Computed values

[AM05] MnFeIn4O8 [#216] (remark: not the ground state): maximum atom-resolved spin moment = 3.934 μB
[PBE] MnNBr [#187] (remark: not the ground state): maximum atom-resolved spin moment = 4.794 μB
[PBE+U] Rb2Fe2As2O7 [Imm2]: maximum atom-resolved spin moment = 4.180 μB
[PBEsol] MnZnSe2 [P3m1], -2.4% biaxial strain in the (11-20) plane: maximum atom-resolved spin moment = 4.168 μB, E(ε) − E(0) = 7.330 meV per atom, average in-plane stress (tensile positive) = -1.895 GPa
[TASK] CrGeTe3 (CGT) [#148], on the lattice of CrSiTe3: maximum atom-resolved spin moment = 3.283 μB [lab value: unstrained CrGeTe3 (layered van der Waals crystal, ferromagnetic, R-3): ordered moment = 3 μB (single crystal, for Cr, 10 K, magnetization)]
[PBE] Cs2RuCl6 [Fm-3m], +0.75% uniaxial strain along [001]: maximum atom-resolved spin moment = 1.344 μB
[PBE+U] Mg2Nb2VO8 [#15]: maximum atom-resolved spin moment = 2.620 μB
[PBE] Ca3Ni4Bi8 [#55]: maximum atom-resolved spin moment = 0.000 μB
[PBEsol] CoC2N2S2, two-dimensional crystal, +3% uniaxial strain in its plane, at right angles to a shortest lattice vector: maximum atom-resolved spin moment = 0.818 μB
[PBE] Sr2Rh3Ni6 [#167]: maximum atom-resolved spin moment = 0.420 μB
[rev-vdW-DF2] Bi2FeAlO6 [#25] (remark: not the ground state): maximum atom-resolved spin moment = 3.898 μB
[r²SCAN] CdCoBr4, two-dimensional crystal: maximum atom-resolved spin moment = 2.610 μB
[LAK] VWO5 [#31], -1.2% biaxial strain in the (001) plane: maximum atom-resolved spin moment = 0.931 μB
[r²SCAN] MgCoGe2O6 [C2/c]: maximum atom-resolved spin moment = 2.700 μB
[LDA] CeZn5 [#191]: maximum atom-resolved spin moment = 0.531 μB
[r²SCAN] RbTlMnO4 [P1]: maximum atom-resolved spin moment = 0.930 μB
[r²SCAN] MnZrO3 [#161], -3% biaxial strain in the (0001) plane: maximum atom-resolved spin moment = 4.423 μB
[PBE] La2FeAlO6 [#123], at 3 GPa (remark: doubtful): maximum atom-resolved spin moment = 2.242 μB
[r²SCAN] TiMn4Fe3O12 [#204]: maximum atom-resolved spin moment = 3.550 μB
[PBE+U] Mg2GdAg9 [P63/mmc]: maximum atom-resolved spin moment = 6.980 μB
[HSE03] Ba2HfRuO6 [P4/mmm], +0.8% biaxial strain in the (001) plane (remark: not the ground state; doubtful: the k-mesh, or the interpolation on it, may be too coarse): maximum atom-resolved spin moment = 1.575 μB
[PBE+U] Ag2CrO2F [#12]: maximum atom-resolved spin moment = 2.980 μB
[PBE+U] CaGeCrO4 [#62]: maximum atom-resolved spin moment = 3.750 μB
[HSEsol] FeO (ferrous oxide) [#119], at 6 GPa: maximum atom-resolved spin moment = 2.913 μB [lab value: FeO (Fm-3m): ordered moment = 4.03 μB (for Fe, for the composition Fe₀.₉₉O, at 8 K, by neutron diffraction, on a powder)]
[r²SCAN] Mn4NiO5 [#38]: maximum atom-resolved spin moment = 4.500 μB
[PBE] spinel zinc thiochromite [#227], -0.5% uniaxial strain along [001]: maximum atom-resolved spin moment = 2.683 μB, E(ε) − E(0) = 0.118 meV per atom, uniaxial tensile stress (negative in compression) = -0.441 GPa
[PBE] La5Ni6Cd11 [#65]: maximum atom-resolved spin moment = 0.000 μB
[HSE06] VPt2Te6 [#12]: maximum atom-resolved spin moment = 1.971 μB
[LDA] AsCoO2S [Pmm2], at 4.5 GPa: maximum atom-resolved spin moment = 1.722 μB
[r²SCAN] K4CdMn3F12 [#65]: maximum atom-resolved spin moment = 4.620 μB
[r²SCAN] MgZnCo2F10 [#5]: maximum atom-resolved spin moment = 3.244 μB
[PBE] CaFe3Al9 [#155]: maximum atom-resolved spin moment = 0.880 μB